Computed values

Q: What does HSE06 give for monoclinic CdZnO2 (0 1 0) (space group Cm) (8.5 Å thick)?
A: The calculated bandgap is 2.15 eV.

Q: What does PBE give for the (100) surface of CdHg4Se5 (space group I-4m2) (4.4 Å film)?
A: The calculated bandgap is 1.18 eV.

Q: What does WC give for orthorhombic TaWN2 (1 0 0) (space group Pmn2_1) (9.2 Å thick)?
A: The calculated bandgap is 0.00 eV.

Task: estimate the PBEsol result for the (1 0 0) facet of sellaite (magnesium fluoride) (11.7 Å thick).
Answer: calculated bandgap 6.31 eV
Experimentally, bulk MgF2 (P42/mnm) has a band gap of 12.2 eV.

Task: estimate the LDA result for a sheet of GeP (space group C2/m) (1 layer).
Answer: calculated bandgap 1.55 eV
Measurements on bulk GeP (C2/m) find a band gap of 0.9 eV.

Q: What does PBEsol give for hexagonal Ti2Sn (11-20) (space group P6_3/mmc) (9.4 Å thick)?
A: The calculated bandgap is 0.00 eV.

Task: estimate the PBEsol result for monoclinic TaVO5 (0 1 0) (space group P2_1/m) (9.3 Å thick).
Answer: calculated bandgap 1.15 eV

Task: estimate the PBE0@PBE result for the (010) surface of CdZnSe2 (space group Cm) (6.2 Å film).
Answer: calculated bandgap 3.52 eV
Experimentally, bulk CdZnSe2 (alloy, F-43m) has a band gap of 2.1 eV (experimental value quoted from Adachi's 2009 compilation).

Q: What does r2SCAN give for monoclinic In3Ga3Sb2As4 (space group Cm) (remark: doubtful: the gap is so narrow that the bands may be crossed or inverted)?
A: The calculated bandgap is 0.04 eV.

Q: What does HSE06 give for trigonal GeSi3 (11-20) (space group P3m1) (H-terminated 7.7 Å slab)?
A: The calculated bandgap is 2.37 eV.

Q: What does r2SCAN give for the (10-10) surface of TiAl (space group P-3m1) (7.7 Å film)?
A: The calculated bandgap is 0.00 eV.
When bulk TiAl (P4/mmm) is measured, the band gap is 0 eV (metallic, no gap).

Q: What does HSE06 give for hexagonal zinc telluride (ZnTe) (space group P6_422)?
A: The calculated bandgap is 1.34 eV.
Experiment gives ZnTe (F-43m) a band gap of 2.26 eV (bulk).

Task: estimate the revPBE result for a sheet of NaBiCl4.
Answer: calculated bandgap 2.95 eV

Task: estimate the HSE06 result for monoclinic ZrHfTi2O8 (space group P2).
Answer: calculated bandgap 4.30 eV

Q: What does HSE06@PBE give for theta-aluminum oxide (space group C2/m)?
A: The calculated bandgap is 6.29 eV.
In experiments on it, the band gap is 7.4 eV (θ).

Q: What does HSE06@PBE give for the (1 1 0) facet of cubic hafnium silicate (HfSiO4) (space group F-43m) (5.8 Å thick)?
A: The calculated bandgap is 2.70 eV.
Experimentally, bulk HfSiO4 (amorphous) has a band gap of 6.0 eV.